formula	space group	system	method	remark	result	measured
Ba₃La₆CoCu₂	P3̄1c	-	r²SCAN	-	ΔH_f 0.1 eV/atom	-
beta-indium monoselenide	P6₃/mmc	(0001)-plane biaxial strain: -1%	rev-vdW-DF2	without LO-TO splitting	ω_max(Γ) 223 cm⁻¹	unstrained InSe (P63/mmc): highest zone-centre phonon = 227 cm⁻¹ (micro-Raman at room temperature)